{"compound": "Pb2SnTiO6", "space_group": "Pmm2", "method": "HSE06", "calculated E_gap [eV]": 3.08}
{"compound": "ordered InTe₀.₅Se₀.₅", "space_group": "P6̄m2, #187", "system": "(0001) in-plane biaxial strain of +3%", "method": "HSE06", "calculated E_gap [eV]": 0.16}
{"compound": "Hf1 La1 N1 O2", "space_group": "I2₁2₁2₁, #24", "method": "HSE06", "calculated E_gap [eV]": 3.53, "observed": "Hf1 La1 N1 O2 (Pnma): band gap 3.35 eV"}
{"compound": "O3 Sn1 Zn1", "space_group": "C2/m, #12", "system": "(100) in-plane biaxial strain of -0.8%", "method": "PBE0@PBE", "calculated E_gap [eV]": 3.07, "observed": "O3 Sn1 Zn1 (phase not stated): band gap 3.5 eV (1e+20 carriers per cm³)"}
{"compound": "Bi1 O4 Ta1", "space_group": "I4₁/amd, #141", "system": "ε_[001] = -2%, uniaxial", "method": "PBEsol", "calculated E_gap [eV]": 2.85, "observed": "unstrained Bi1 O4 Ta1 (phase not stated): band gap 2.7 eV"}
{"compound": "Ga1 In1 O3", "space_group": "R3c, #161", "system": "ε_[0001] = +1.5%, uniaxial", "method": "HSE06@PBE", "calculated E_gap [eV]": 3.27, "observed": "unstrained Ga1 In1 O3 (β-Ga2O3 type, C2/m): band gap 3.3 eV (approximate)"}
{"compound": "Ni2 Pd3 Pt1 Si3", "space_group": "Amm2, #38", "system": "ε_[100] = +3%, uniaxial", "method": "PBEsol", "calculated E_gap [eV]": 0.00}
{"compound": "cubic GeTe", "space_group": "Fm3̄m, #225", "method": "HSE06", "calculated E_gap [eV]": 0.58, "observed": "GeTe (amorphous): optical gap 0.7 eV (298 K, Tauc extrapolation, optical absorption)"}